Simulation summary

| formula | symmetry | system | theory | remark | result | experimental value |
|---|---|---|---|---|---|---|
| Al2 Ca1 S4 | R-3m, #166 | [1-100], [0001] shear strain component = +4.5% | DD-PBE0 | - | theoretical bandgap energy 3.28 eV | Al2 Ca1 S4 (Fddd): optical gap = 4.83 eV (at 13 K, by optical absorption, on a single crystal) |
| AgPt3 | Pmmm | - | rMS-RPBEl | - | density of states N(E) averaged over approximately EF ± 0.2 eV 1.257 states/eV per atom; mean Fermi velocity ⟨vF⟩ 3.144 10⁵ m/s | - |
| KHCl2 | R-3m | - | RPA@r2SCAN | - | ΔHf -1.35 eV/atom | - |
| Ag2 Co1 Cu1 N2 Pb4 | I4/mmm, #139 | - | DFT (PBEsol) | without LO-TO splitting | ω_max(Γ) 942 cm⁻¹ | - |
| Se1 Te2 | P63mc, #186 | +3% [1-100] uniaxial strain | DFT-LDA | - | lowest optical phonon frequency at Γ (imaginary shown as negative) 26.94 cm⁻¹ | - |
| Ag1 Cs1 H3 | I4/mmm, #139 | - | PET-OMat-S (machine-learned potential) | - | cell volume per atom 19.5 A^3/atom | - |
| Mg1 S4 Se1 Zn4 | R3m, #160 | +2% biaxial strain parallel to (0001) | DFT (PBEsol) | - | lowest optical phonon frequency at Γ (imaginary shown as negative) 41.96 cm⁻¹; relative permittivity εr (electronic contribution, averaged over directions) 5.912; n∞ (orientational average) 2.432; ne − no -0.054 | - |
| Sr2SiO4 | Fddd | - | r2SCAN+D4 | - | cell volume per atom 15.0 A^3/atom | - |
| RbCdInF6 | P312 | - | r2SCAN meta-GGA | without LO-TO splitting | ω_max(Γ) 473 cm⁻¹ | - |
| SnPbGe3Si3 | Pm | -2% biaxial strain in the (001) plane | OFR2 | - | density of states N(E) averaged over approximately EF ± 0.2 eV 0.075 states/eV per atom | - |
| B4 MgSe | - | - | DFT (PBEsol) | - | highest zone-center phonon frequency of the computed cell 303.3 cm⁻¹ | - |
| Al1 Ga1 N2 | P4/nmm, #129 | at 4 GPa | PET-OMat-S (machine-learned potential) | - | cell volume per atom 8.9 A^3/atom | - |
| In1 N3 Sc2 | Pmmm, #47 | - | DFT (PBEsol) | - | polycrystalline shear modulus in the Voigt-Reuss-Hill approximation 131.4 GPa; modulus of elasticity (Hill average) 323.6 GPa; Poisson's ratio (Voigt–Reuss–Hill average) 0.231; vL (polycrystal) 8.020 km s⁻¹; polycrystalline shear wave velocity 4.741 km s⁻¹ | - |
| YV2Ge2 | I4/mmm | - | WC | - | density of states N(E) averaged over approximately EF ± 0.2 eV 0.409 states/eV per atom | - |
| chalcopyrite MgSiN2 | I-42d, #122 | at 10 GPa | WC | - | cell volume per atom 10.1 A^3/atom | - |
| TiFe2Cr | P4/mmm | - | DFT (PBEsol) | - | vL (polycrystal) 6.519 km s⁻¹; polycrystalline shear wave velocity 3.085 km s⁻¹; ΘD (elastic) 456.0 K | - |